First-principles data

HSE06 predicts that Ca3SeC3 in #187 (biaxially strained by -1% in the (0001) plane) has a calculated lowest direct bandgap of 2.801 eV, a ΔE vs. the undeformed cell of 2.209 meV atom⁻¹ and a ⟨σ∥⟩ (tension positive) of -1.775 GPa.

EV93 predicts that Ca3Ta2O8 in #166 has a calculated lowest direct bandgap of 4.864 eV.

r²SCAN predicts that YNbSe4 in #15 (+2% equibiaxial strain in (010), other strain components zero) has a calculated lowest direct bandgap of 0.434 eV.

DD-r2SCANH gives CsRbAg2Te2 in #164 a calculated lowest direct bandgap of 1.329 eV.

DSH gives Cd6TiO8 in #225 a calculated lowest direct bandgap of 2.362 eV.

HSE06 gives hafnium diselenide in #186 a calculated lowest direct bandgap of 2.226 eV. Measurements on HfSe2 (1T, P-3m1) find a smallest direct gap of 2.02 eV (reflectivity).

HSE06 gives B5P3AsSb in #160 a calculated lowest direct bandgap of 2.313 eV.

evGW@r2SCAN gives MgS2 in #205 a calculated lowest direct bandgap of 4.834 eV.

LDA (VWN) predicts that KMg4SbBi2 in P4/mmm (+2.4% uniaxial strain along [001]) has a calculated lowest direct bandgap of 0.710 eV.

PBEsol+SOC gives MgGeN2 in I-42d a calculated lowest direct bandgap of 2.668 eV. Measurements on MgGeN2 (Pna21) find a band gap of 4.28 eV (film, optical transmittance).

DD-PBE0 predicts that SrZnAl2O5 in #5 has a calculated lowest direct bandgap of 5.917 eV.

HSE06 gives CaMg2Bi2 in #164 (biaxially strained by +0.75% in the (0001) plane) a calculated lowest direct bandgap of 0.963 eV.

HSE06 gives ScGaAlN3 in #107 (at a pressure of 8 GPa) a calculated lowest direct bandgap of 1.920 eV.

SCAN0 predicts that LaInTe2 in #160 (-1% [11-20] uniaxial strain) has a calculated lowest direct bandgap of 2.790 eV.

HSE06 predicts that zinc zirconate in #62 has a calculated lowest direct bandgap of 4.854 eV.

HSE06 gives silver aluminum sulfide in #156 (biaxially strained by +3% in the (0001) plane) a calculated lowest direct bandgap of 3.029 eV. When unstrained AgAlS2 (chalcopyrite, I-42d) is measured, the band gap is 3.13 eV.